Co3MoSi5 in P3m1 was studied in HSE06 hybrid DFT, where its cell volume per atom equals 12.9 Å³ per atom.
Within rev-vdW-DF2, Bi2PbTe2Se2 in P2/m is found to have a cell volume per atom of 32.0 Å³ per atom.
rock-salt ScN in Fm-3m (-0.75% biaxial strain in the (110) plane) was studied in DFT (PBEsol), where its cell volume per atom equals 11.0 Å³ per atom. Experimentally, unstrained ScN (Fm-3m) has a volume of 10.94 Å³/atom (diffraction).
ordered Mg0.5Zn0.5Se in I-42d was studied in MS1, where its cell volume per atom equals 24.8 Å³ per atom.
Within rVV10, CrRhTe in Cmcm (at 4 GPa) is found to have a cell volume per atom of 19.3 Å³ per atom.
SnPo in F-43m was studied in HSE06 hybrid DFT, where its cell volume per atom equals 48.6 Å³ per atom.
Within r2SCAN meta-GGA, ordered CsMg0.5Cd0.5AgS2 in C222 is found to have a cell volume per atom of 28.2 Å³ per atom.
Within HSE06 hybrid DFT, BiLuSr2O6 in C2/m is found to have a cell volume per atom of 14.6 Å³ per atom.
thiourea phase I (CH4N2S) was studied in rVV10, where its cell volume per atom equals 10.7 Å³ per atom.
Within PBEsol+D3, TePCl in P3m1 is found to have a cell volume per atom of 23.6 Å³ per atom.
Zr2Te in Cmcm (-1.5% biaxial strain in the (010) plane) was studied in HSE06 hybrid DFT, where its cell volume per atom equals 21.6 Å³ per atom.
Within MS-B86bl, L12 SnNi3 in Pm-3m is found to have a cell volume per atom of 12.5 Å³ per atom. As measured, it has a volume of 13.03 Å³/atom (diffraction).
ZnSn2PbTe4 in Pmm2 was studied in PET-OMat-S (machine-learned potential), where its cell volume per atom equals 32.5 Å³ per atom.
ordered In0.6Ga0.4As in C2 (+2.4% biaxial strain in the (100) plane) was studied in r2SCAN meta-GGA, where its cell volume per atom equals 26.7 Å³ per atom.
Within DFT (PBEsol), Ga2BAs3 in Cmc21 is found to have a cell volume per atom of 19.4 Å³ per atom.
Sn3Si6C in Imm2 (+0.5% biaxial strain in the (001) plane) was studied in DFT (PBEsol), where its cell volume per atom equals 21.7 Å³ per atom.
Within PET-OMat-S (machine-learned potential), Ag4Pd2Ti in C2/m is found to have a cell volume per atom of 16.7 Å³ per atom.
Within DFT (PBEsol), TaNaSe3 in Pnma (at 3 GPa) is found to have a cell volume per atom of 22.8 Å³ per atom.
GeSc2S2Te2 in Imm2 was studied in r2SCAN meta-GGA, where its cell volume per atom equals 25.2 Å³ per atom.
Within r2SCAN meta-GGA, ordered Cd0.75Hg0.25S in R3m (+3% biaxial strain in the (11-20) plane) is found to have a cell volume per atom of 26.4 Å³ per atom.
Ga2CuHf in Cmcm (at 4 GPa) was studied in PET-MAD-S 1.6 (machine-learned potential), where its cell volume per atom equals 15.2 Å³ per atom.
Within DFT (PBEsol), Ru3Pd3Al5Sn in Cmm2 (+1% biaxial strain in the (001) plane) is found to have a cell volume per atom of 14.3 Å³ per atom.
CoV3N2 in P63/mmc was studied in r2SCAN meta-GGA (remark: doubtful), where its cell volume per atom equals 10.2 Å³ per atom.
inverse Heusler CoFe2Ge (+2% biaxial strain in the (110) plane) was studied in MACE-MPA-0 (machine-learned potential), where its cell volume per atom equals 12.1 Å³ per atom.
Within DFT (PBEsol), CuNi3Co4 in P2/m (-2% uniaxial strain along [010]) is found to have a cell volume per atom of 10.4 Å³ per atom.
Within PBEsol+SOC, In2Au3PdCa2 in P3m1 is found to have a cell volume per atom of 21.1 Å³ per atom.
Pd5CoSi3 in I-4m2 was studied in HSE12s, where its cell volume per atom equals 14.5 Å³ per atom.
Within DFT (PBEsol), SrPtO3 in P6322 is found to have a cell volume per atom of 15.2 Å³ per atom.
Within r2SCAN meta-GGA, NpH3 in P-3m1 is found to have a cell volume per atom of 9.9 Å³ per atom.
CrRh2S4 in Fd-3m was studied in DFT (PBEsol), where its cell volume per atom equals 16.6 Å³ per atom.
Within DFT (PBEsol), PtNi2IrSc2 in C2/m is found to have a cell volume per atom of 14.9 Å³ per atom.
AlPd2Y in P63/mmc (-1% biaxial strain in the (0001) plane) was studied in BLYP, where its cell volume per atom equals 19.7 Å³ per atom.